Computed values

PET-MAD-S 1.6 (machine-learned potential) predicts that BaAlSiH [P3m1] (-0.8% biaxial strain in the (0001) plane) has an average volume per atom of 21.0 Å^3/atom.
PET-OMat-S (machine-learned potential) gives MgZn3O4 [R3m] an average volume per atom of 12.4 Å^3/atom.
PET-OMat-S (machine-learned potential) predicts that D03 AlFe$_3$ (at 2.5 GPa) has an average volume per atom of 11.5 Å^3/atom.
DFT (PBEsol) gives ordered W$_{0.25}$Mo$_{0.75}$N [P2/m] ((010) biaxial strain, ε = +1.2%) an average volume per atom of 10.0 Å^3/atom.
MACE-MPA-0 (machine-learned potential) predicts that MgHg$_2$STe$_2$ [Imm2] (under uniaxial strain of +1% in the [100] direction) has an average volume per atom of 32.8 Å^3/atom.
GFN1-xTB (tight binding) predicts that HfTi3O8 [Immm] (+2.25% biaxial strain in the (001) plane) has an average volume per atom of 10.1 Å^3/atom.
RPBE gives TaHfSi$_4$ [F222] an average volume per atom of 15.6 Å^3/atom.
DFT (PBEsol) predicts that H$_2$MnFeO$_4$ [Pmc2$_1$] (at 2 GPa) has an average volume per atom of 7.8 Å^3/atom.
PET-OMAD-S (machine-learned potential) gives NbTaAg$_2$O$_6$ [R3] (at 6 GPa) an average volume per atom of 11.6 Å^3/atom.
rev-vdW-DF2 gives Zr2Mo2Se3Te5 [P3m1] an average volume per atom of 25.6 Å^3/atom.
In experiments on GeSe (Pnma), the volume is 22.91 Å³/atom (diffraction). PET-OMAD-S (machine-learned potential) gives GeSe [Pnma] an average volume per atom of 21.8 Å^3/atom.
Experimentally, HfO2 (P21/c) has a volume of 11.53 Å³/atom (diffraction). DFT-LDA predicts that HfO$_2$ [C2/m] has an average volume per atom of 13.9 Å^3/atom.